{"formula": "ZrSiC2", "sg": "Cm, no. 8", "case": "at 6 GPa", "xc": "PET-OMat-S (machine-learned potential)", "cell volume per atom [A^3/atom]": 12}
{"formula": "V2NbN3", "sg": "P-6", "case": "+0.75% biaxial strain in the (0001) plane", "xc": "rSCAN", "cell volume per atom [A^3/atom]": 10}
{"formula": "CdZnS2", "sg": "P3m1", "xc": "DFT-PBEsol", "cell volume per atom [A^3/atom]": 22}
{"formula": "NdBi2O4Br", "sg": "P4/mmm, no. 123", "xc": "DFT-PBE", "cell volume per atom [A^3/atom]": 19, "experiment": "volume = 17.78 Å³/atom (diffraction)"}
{"formula": "GeBi2Se2Te2", "sg": "I-4m2, no. 119", "case": "at 4 GPa", "xc": "PET-OMat-S (machine-learned potential)", "cell volume per atom [A^3/atom]": 29}
{"formula": "WV3S4Te4", "sg": "P3m1, no. 156", "xc": "rVV10", "cell volume per atom [A^3/atom]": 22}
{"formula": "CaZn2P2", "sg": "P-3m1", "case": "-2% biaxial strain in the (0001) plane", "xc": "PET-MAD-S 1.6 (machine-learned potential)", "cell volume per atom [A^3/atom]": 18, "experiment": "unstrained CaZn2P2 (P-3m1): volume = 19.31 Å³/atom (diffraction)"}
{"formula": "MgNiH2", "sg": "P4/mmm, no. 123", "xc": "DFT-PBE", "cell volume per atom [A^3/atom]": 9}
{"formula": "Pb4SSeTe2", "sg": "P2/m, no. 10", "xc": "DFT-PBE", "cell volume per atom [A^3/atom]": 32}
{"formula": "Fe3CoMnNi", "sg": "P4mm, no. 99", "xc": "PET-OMat-S (machine-learned potential)", "cell volume per atom [A^3/atom]": 11}
{"formula": "NiSi2", "sg": "P-3m1", "xc": "MACE-MPA-0 (machine-learned potential)", "cell volume per atom [A^3/atom]": 13, "experiment": "NiSi2 (Fm-3m): volume = 13.17 Å³/atom (diffraction)"}
{"formula": "Cs2Au2I3Cl3", "sg": "Fmm2", "case": "-1.2% uniaxial strain along [001]", "xc": "PET-OMAD-S+D3(BJ) (machine-learned potential)", "cell volume per atom [A^3/atom]": 32}
{"formula": "TiTaWCo9", "sg": "P3m1", "case": "-2.4% uniaxial strain along [0001]", "xc": "DFT-PBEsol", "cell volume per atom [A^3/atom]": 11}
{"formula": "WMoSSe3", "sg": "P3m1, no. 156", "case": "+2% uniaxial strain along [11-20]", "xc": "GFN1-xTB (tight binding)", "cell volume per atom [A^3/atom]": 19}
{"formula": "GaAl4P5", "sg": "Cm, no. 8", "case": "-1% biaxial strain in the (001) plane", "xc": "PET-OMAD-S+D3(BJ) (machine-learned potential)", "cell volume per atom [A^3/atom]": 20}
{"formula": "Sc4GaN5", "sg": "I4/m, no. 87", "xc": "DFT-PBEsol", "cell volume per atom [A^3/atom]": 11}
{"formula": "ZrNb3C2N2", "sg": "Pm, no. 6", "xc": "DFT-r2SCAN", "cell volume per atom [A^3/atom]": 12}
{"formula": "In2GaP2Sb", "sg": "I4mm, no. 107", "xc": "DFT-PBE", "cell volume per atom [A^3/atom]": 23}
{"formula": "NbPt2Si3", "sg": "Pmc21, no. 26", "xc": "DFT-r2SCAN", "cell volume per atom [A^3/atom]": 15}
{"formula": "K2SrH2Br2", "sg": "P4/mmm, no. 123", "case": "at 4 GPa", "xc": "r²SCAN+D3(BJ)", "cell volume per atom [A^3/atom]": 26}
{"formula": "zinc blende AlP", "xc": "DFT-r2SCAN", "cell volume per atom [A^3/atom]": 20}
{"formula": "tetragonal CaTiO3", "xc": "rigid-ion Morse (force field)", "cell volume per atom [A^3/atom]": 11, "experiment": "volume = 11.76 Å³/atom (298 K, diffraction)"}
{"formula": "WTeO6", "sg": "P4/mmm, no. 123", "case": "at 15 GPa", "xc": "DFT-PBEsol", "cell volume per atom [A^3/atom]": 13}
{"formula": "NaNiSn3O8", "sg": "Cm, no. 8", "xc": "PBE+U", "cell volume per atom [A^3/atom]": 14}
{"formula": "GeSi2N4", "sg": "R3m", "case": "-1.5% uniaxial strain along [0001]", "xc": "DFT-PBE", "cell volume per atom [A^3/atom]": 9}
{"formula": "MgZnHfSnO6", "sg": "R3, no. 146", "xc": "SCAN", "cell volume per atom [A^3/atom]": 11}
{"formula": "CdI2-type HfSe2", "xc": "DFT (LDA)", "cell volume per atom [A^3/atom]": 23}
{"formula": "WMoO6", "sg": "Pmma, no. 51", "case": "-1% biaxial strain in the (100) plane", "xc": "PET-OMat-S (machine-learned potential)", "cell volume per atom [A^3/atom]": 14}
{"formula": "AlSb", "sg": "Pmmn", "case": "+1.6% biaxial strain in the (100) plane", "xc": "SevenNet-0 (machine-learned potential)", "remark": "doubtful", "cell volume per atom [A^3/atom]": 24, "experiment": "unstrained AlSb (F-43m): volume = 28.86 Å³/atom (diffraction)"}
{"formula": "Zr2MoRu3Si3", "sg": "Amm2, no. 38", "xc": "PET-OMat-S (machine-learned potential)", "cell volume per atom [A^3/atom]": 15}
{"formula": "cubic GeS", "sg": "Fm-3m, no. 225", "xc": "rSCAN", "cell volume per atom [A^3/atom]": 20, "experiment": "GeS (Pnma): volume = 20.48 Å³/atom (diffraction)"}
{"formula": "WReTe4", "sg": "P-6m2, no. 187", "xc": "rev-vdW-DF2", "cell volume per atom [A^3/atom]": 26}